How well do first-principles methods describe Cs2MnBr4 (Pnma)?

Density: calculated: r2SCAN+rVV10 4.02 g/cm³; r2SCAN+U+rVV10 3.99 g/cm³ | expt.: 3.92 g/cm³ (orthorhombic, X-ray density); 3.81 g/cm³ (orthorhombic, flotation)
Volume: calculated: r2SCAN+U+rVV10 38.07 Å³/atom; r2SCAN+rVV10 37.77 Å³/atom | expt.: 38.27 Å³/atom (diffraction)